First-principles data

| Formula | Symmetry | observed | Functional | Remark | Result |
|---|---|---|---|---|---|
| Ba2PrOsO6 | C2/m | - | DFT-HSE06 | 4f levels left out | calculated smallest valence-to-conduction band separation at the same k-point 2.22 eV; calculated E$_{g}$^SOC 1.97 eV |
| CsLaCdTe$_{3}$ | Cmcm | - | DFT-HSE06 | - | calculated smallest valence-to-conduction band separation at the same k-point 2.45 eV |
| wurtzite-stannite Li$_{2}$CdGeS$_{4}$ | - | optical gap = 3.1 eV (diffuse-reflectance spectroscopy) | DFT-HSE06 | - | calculated smallest valence-to-conduction band separation at the same k-point 3.51 eV |
| NbTe$_{4}$Br | C2/c | - | DFT-HSE06 | - | calculated smallest valence-to-conduction band separation at the same k-point 1.12 eV; crystallographic density D$_{x}$ 5.74 g/cm3; energy above the convex hull of competing phases 21 meV atom⁻¹ |
| Cu$_{2}$CdGeTe$_{2}$S$_{2}$ | C2 | - | DFT-HSE06 | - | calculated smallest valence-to-conduction band separation at the same k-point 1.04 eV |
| Nb$_{3}$Se$_{5}$Br$_{7}$ | P2$_{1}$/m | - | DFT-HSE06 | - | calculated smallest valence-to-conduction band separation at the same k-point 1.97 eV |
| RbTlO$_{2}$ | R-3m | - | DFT-HSE06 | - | calculated smallest valence-to-conduction band separation at the same k-point 2.17 eV |
| AuAsO$_{4}$ | C2/c | - | DFT-HSE06 | - | calculated smallest valence-to-conduction band separation at the same k-point 3.77 eV |
| AgAlSnSe$_{4}$ | I-4 | - | DFT-HSE06 | - | calculated smallest valence-to-conduction band separation at the same k-point 2.10 eV |
| CaZn$_{2}$N$_{2}$ | P-3m1 | band gap = 1.9 eV (crystalline CaZn2N2, powder, 300 K, optical absorption) | DFT-HSE06 | - | calculated smallest valence-to-conduction band separation at the same k-point 1.87 eV; crystallographic density D$_{x}$ 5.36 g/cm3; energy above the convex hull of competing phases -51 meV atom⁻¹ |
| BaAu2GeSe4 | C2221 | - | DFT-HSE06 | - | calculated smallest valence-to-conduction band separation at the same k-point 1.30 eV; calculated E$_{g}$^SOC 1.25 eV |
| Ca$_{3}$Mo$_{2}$O$_{7}$ | Cmc2$_{1}$ | - | DFT-HSE06 | - | calculated smallest valence-to-conduction band separation at the same k-point 1.64 eV |
| GaAl2N3 | Cm | GaAl2N3 (alloy, P63mc): band gap = 4.87 eV (film, optical transmittance and reflectance) | DFT-HSE06 | - | calculated smallest valence-to-conduction band separation at the same k-point 4.71 eV; calculated E$_{g}$^SOC 4.71 eV; crystallographic density D$_{x}$ 4.28 g/cm3; energy above the convex hull of competing phases 6 meV atom⁻¹ |
| SrSnGeO$_{5}$ | P-1 | - | DFT-HSE06 | - | calculated smallest valence-to-conduction band separation at the same k-point 4.38 eV; calculated E$_{g}$^SOC 4.31 eV |
| AgCdGaTe$_{3}$ | Cm | - | DFT-HSE06 | - | calculated smallest valence-to-conduction band separation at the same k-point 0.75 eV; calculated E$_{g}$^SOC 0.60 eV |
| Sr$_{2}$Sb$_{2}$O$_{7}$ | Imma | band gap = 4.0 eV (weberite) | DFT-HSE06 | - | calculated smallest valence-to-conduction band separation at the same k-point 3.67 eV; calculated E$_{g}$^SOC 3.34 eV |
| LiInGe2O6 | C2/c | - | DFT-HSE06 | - | calculated smallest valence-to-conduction band separation at the same k-point 4.62 eV |
| Cs$_{2}$HgBr$_{4}$ | P2$_{1}$/c | - | DFT-HSE06 | - | calculated smallest valence-to-conduction band separation at the same k-point 3.74 eV |
| beta-MnO2 | P42/mnm | band gap = 0.26 eV (powder) | DFT-HSE06 | - | calculated smallest valence-to-conduction band separation at the same k-point 2.15 eV |
| AlS | R-3m | - | HSE06+D3 | - | calculated smallest valence-to-conduction band separation at the same k-point 3.21 eV; crystallographic density D$_{x}$ 2.34 g/cm3; energy above the convex hull of competing phases 86 meV atom⁻¹ |
| CsSrSiO3(OH) | P21 | - | r2SCANh | - | calculated smallest valence-to-conduction band separation at the same k-point 5.38 eV; calculated E$_{g}$^SOC 5.38 eV; crystallographic density D$_{x}$ 4.00 g/cm3; energy above the convex hull of competing phases 50 meV atom⁻¹ |
| ordered CdSe$_{0.2}$S$_{0.8}$ | R3m | - | DFT-HSE06 | - | calculated smallest valence-to-conduction band separation at the same k-point 1.69 eV |
| ordered Mg$_{0.8}$Cd$_{0.2}$S | I-4m2 | - | DFT-HSE06 | - | calculated smallest valence-to-conduction band separation at the same k-point 3.73 eV; calculated E$_{g}$^SOC 3.71 eV; crystallographic density D$_{x}$ 2.65 g/cm3; energy above the convex hull of competing phases 19 meV atom⁻¹ |
| ordered In$_{0.5}$Al$_{0.5}$N | Pna2$_{1}$ | In0.5Al0.5N (alloy, wurtzite, P63mc): optical gap = 2.56 eV (film, sputtered on sapphire, degenerate n-type 10^20-10^21 cm-3, Burstein-Moss shifted) | DFT-HSE06 | - | calculated smallest valence-to-conduction band separation at the same k-point 2.81 eV |
| Si$_{2}$BP | I-42d | - | DFT-HSE06 | - | calculated smallest valence-to-conduction band separation at the same k-point 0.95 eV |
| LaCrSbO6 | Cc | - | r2SCANh | - | calculated smallest valence-to-conduction band separation at the same k-point 2.18 eV; crystallographic density D$_{x}$ 5.70 g/cm3; energy above the convex hull of competing phases 23 meV atom⁻¹ |
| Tl$_{2}$Cu$_{2}$HfS$_{4}$ | C2/m | - | DFT-HSE06 | - | calculated smallest valence-to-conduction band separation at the same k-point 1.24 eV |
| LuZnAsO | P4/nmm | - | DFT-HSE06 | - | calculated smallest valence-to-conduction band separation at the same k-point 1.73 eV |
| Ba2La2Se5 | Cmce | - | r2SCAN+rVV10 | - | calculated smallest valence-to-conduction band separation at the same k-point 1.75 eV |
| Ho$_{3}$GaS$_{6}$ | Cmc2$_{1}$ | band gap = 3.03 eV (powder, optical absorption edge) | DFT-HSE06 | 4f levels left out | calculated smallest valence-to-conduction band separation at the same k-point 3.06 eV; calculated E$_{g}$^SOC 3.01 eV |
| Sc$_{3}$AlO$_{6}$ | R-3 | - | r2SCAN0 | - | calculated smallest valence-to-conduction band separation at the same k-point 7.51 eV; crystallographic density D$_{x}$ 3.95 g/cm3; energy above the convex hull of competing phases 1 meV atom⁻¹ |
| Mg$_{2}$CdSeS$_{2}$ | Cmc2$_{1}$ | - | DFT-HSE06 | - | calculated smallest valence-to-conduction band separation at the same k-point 3.45 eV |